compound  symmetry  case  measured  theory  V/N [Å³ per atom]
scheelite-type MoO4Sr  I4_1/a, no. 88  (100) in-plane biaxial strain of +4.5%  unstrained MoO4Sr (I41/a): volume 14.55 Å³/atom (diffraction)  PET-MAD-S 1.6 (machine-learned potential)  15.3